At the DFT (PBEsol) level, the NpFe₂Si₂ (100) surface [I4/mmm, no. 139] (d_slab = 3.9 Å) shows a net moment of 0.2 μB/atom. According to CHGNet 0.3.0 (machine-learned potential), Hf₃Si₂ [P4/mbm, no. 127] has a volume of 18 Å³/atom. According to DFT (PBEsol), a neutral Te vacancy (6-fold site) in a sheet of Bi2Sb2S3Te3 (20-atom cell) has an ionization energy of 4.7 eV. At the DFT (PBEsol) level, ordered TiIrSi₀.₂₅Ge₀.₇₅ [Pm, no. 6] shows a volume of 15 Å³/atom. At the DFT (r2SCAN) level, CoPt2Ge4 [C2/m] shows an energy of formation of -0.3 eV/atom. According to hybrid DFT (HSE06), a neutral V_Au center (next to 8 Al and 3 Au) in CoAu₃Al₆ [P3m1, no. 156] (40-atom supercell) has a density of states within about 0.4 eV of the Fermi level of 0.185 states/eV per atom. According to TM, Y6AsSb5 [C2/m] (remark: doubtful: it includes the strain energy of another functional's geometry) has an energy of formation of -1.3 eV/atom. At the WC level, CsAgCl₂ [P4/nmm, no. 129] (remark: doubtful: it includes the strain energy of another functional's geometry) shows an energy of formation of -1.2 eV/atom. According to vdW-DF, a neutral Al-on-Ir antisite in Ir2RhAl3 [P4/mmm] (24-atom cell) has a density of states within about 0.4 eV of the Fermi level of 0.353 states/eV per atom. At the DFT-LDA level, an As_P center in Cu₅AlP [P4/mmm, no. 123] (1/4 substitution) shows a density of states within about 0.4 eV of the Fermi level of 0.302 states/eV per atom. Experimentally, FeCr2S4 (Fd-3m) has a volume of 17.83 Å³/atom (diffraction). According to DFT (r2SCAN), FeCr2S4 [C2/m] has a volume of 14 Å³/atom. According to r²SCAN+rVV10, the Ti₆In₂O (111) surface [Fm3̄m, no. 225] (d_slab = 14.3 Å) has a calculated band gap of 0.0 eV. At the v2-sregTM level, the (100) surface of ErSF [P4/nmm] (3.7 Å film) (remark: not the ground state) shows a largest spin moment on one atom of 2.919 μB. According to hybrid DFT (HSE06), potassium hexabromoosmate [C2/m, no. 12] has a shortest distance between two atoms of 2.464 Å. At the hybrid DFT (HSE06) level, MgTi₃C [Pm3̄m, no. 221] shows a density of states within about 0.4 eV of the Fermi level of 0.413 states/eV per atom. At the r²SCAN+D3(BJ) level, ordered Zr₀.₅Ti₀.₅NbI₆ [C2/m, no. 12] shows an energy of formation of -1.0 eV/atom. According to DFT (PBEsol), a Zn_Al center in Zr₃CuAl₃Si₂ [P31m, no. 157] (1/9 substitution) has a density of states within about 0.4 eV of the Fermi level of 0.457 states/eV per atom. At the hybrid DFT (HSE06) level, the B19 MoRh (100) surface (d_slab = 13.1 Å) shows a density of states within about 0.2 eV of the Fermi level of 0.613 states/eV per atom. At the r²SCAN+D3(BJ) level, ordered InSe₀.₅S₀.₅ [Imm2, no. 44] shows a lattice constant a of 3.948 Å, a lattice constant b of 33.40 Å and a lattice constant c of 6.825 Å. According to HSE06+D3(BJ), V3Te2 [I4/mmm] has a density of states within about 0.4 eV of the Fermi level of 0.513 states/eV per atom. According to hybrid DFT (HSE06), CdHg3Se4 [Pmn21] has a calculated band gap of 0.3 eV. At the DFT-LDA level, the CaInO₂Cl (100) surface [C2/m, no. 12] (d_slab = 21.6 Å) shows an electron affinity of 4.9 eV. At the DFT (r2SCAN) level, a (001)-oriented slab of MgY₂Se₃ (slab thickness of about 9 Å, indexed in the ordered cell, Y atoms nearest the surface replaced with Sc) shows a density of states within about 0.2 eV of the Fermi level of 0.585 states/eV per atom. At the r²SCAN+rVV10 level, a neutral S_Te center (site 6 of 6) in ordered W₀.₅Mo₀.₅S₀.₅Te₁.₅ [P3m1, no. 156] (48-atom supercell, referenced to the pure elements) shows a defect formation energy of -1.2 eV. According to r²SCAN+rVV10, Co substituting for Cr in NaCrSe2 [P-3m1] (1 in 9) has a net spin moment of the cell of 24 μB and a largest spin moment on one atom of 3.058 μB. According to HSE12+SOC, the (010) surface of La3Al3Si [Imm2] (11.0 Å film) has a work function of 3.4 eV. At the PET-OMat-S (machine-learned potential) level, a neutral V_Al center (site 4 of 6) in Al₆NP₄As [Pm, no. 6] (48-atom supercell, referenced to the pure elements) shows a defect formation energy of 4.4 eV. According to HISS, U4Ir4TlIn [P4/m] has a net moment of 0.9 μB/atom. According to HISS, a (100)-oriented slab of Rb₃NiO₂ (thickness ≈ 9 Å, Cs substituted for the outermost Rb) has a net moment of 0.2 μB/atom. At the DFT (r2SCAN) level, the BaSn₂Te₃ (112̄0) surface [P3̄m1, no. 164] (d_slab = 9.2 Å) shows an ionization energy of 4.1 eV. According to rVV10, a Mg_Ti center in 1T-titanium diselenide (1/9 substitution) has a substitution energy of 1.7 eV. According to SCAN+rVV10, a N_O center (site 3 of 6) in Mg₃InAlO₆ [R3m, no. 160] (1/18 substitution) has a net spin moment of the cell of 1 μB and a largest spin moment on one atom of 0.555 μB.